Compound; Symmetry; Theory; Remark; Volume [Å³ per atom]; measured
beta-Ti3Au; Pm-3n; B3LYP; -; 16.9; volume 16.54 Å³/atom (diffraction)
NaCl-type TmAs; -; optB88-vdW; -; 23.4; volume 23.28 Å³/atom (diffraction)
Co2Sc; Fd-3m; r2SCAN+rVV10; -; 13.5; volume 13.63 Å³/atom (diffraction)
IrNb; P4/mmm; revTPSS; -; 15.6; volume 15.68 Å³/atom (diffraction)
GaPd2; Pnma; revPBE+D3; -; 14.2; volume 14.43 Å³/atom (295 K, diffraction)
rutile IrO2; -; revPBE; -; 11.0; volume 10.68 Å³/atom (diffraction)
orthorhombic MnTbO3; -; r2SCAN+rVV10; -; 11.2; volume 11.49 Å³/atom (diffraction)
tetragonal zircon VBiO4; I41/amd; PBE0; -; 14.3; volume 14.63 Å³/atom (diffraction)
PbB4O7; Pmn21; PET-MAD (a learned potential that was trained on r2SCAN), at its own relaxed structure and not DFT's; -; 8.6; volume 8.58 Å³/atom (293 K, diffraction)
Cu3SbSe3; Pnma; BLYP; -; 23.6; volume 20.70 Å³/atom (diffraction)
K4Nb2S11; Pca21; r2SCAN-L; -; 26.1; volume 25.87 Å³/atom (293 K, diffraction)
VLaI5O16; P21/c; PBE+D3; -; 15.4; volume 15.52 Å³/atom (293 K, diffraction)
filled skutterudite Fe4CeP12; -; DFT-LDA; -; 13.2; -
half-Heusler NiDySb; -; rev-vdW-DF2; -; 20.9; volume 20.92 Å³/atom (diffraction)
hexagonal perovskite Nb4Ba5O15; -; RPBE; -; 15.2; volume 14.28 Å³/atom (298 K, diffraction)
312 MAX phase Ti3GeC2; -; PBE0; -; 12.1; -
rocksalt LaSe; Fm-3m; revPBE+D3; -; 27.1; volume 27.60 Å³/atom (diffraction)
bcc K; -; hybrid DFT (HSE06); -; 75.5; volume 72.23 Å³/atom (78 K, diffraction)
In4P6S18; P21/c; revTPSS; it relaxed far from the starting structure; 28.0; volume 22.39 Å³/atom (diffraction)
ZnBa2Si2O7; C2/c; HSEsol; -; 14.5; volume 14.81 Å³/atom (293 K, diffraction)
Ru2VSi; Fm-3m; r2SCAN+D3; -; 12.6; -
rocksalt VO; -; PBE+U; -; 10.4; volume 8.57 Å³/atom (diffraction)
IrGe; Pnma; revTPSS; -; 15.3; volume 15.37 Å³/atom (diffraction)
Ag2Lu; I4/mmm; optB86b-vdW; -; 19.9; -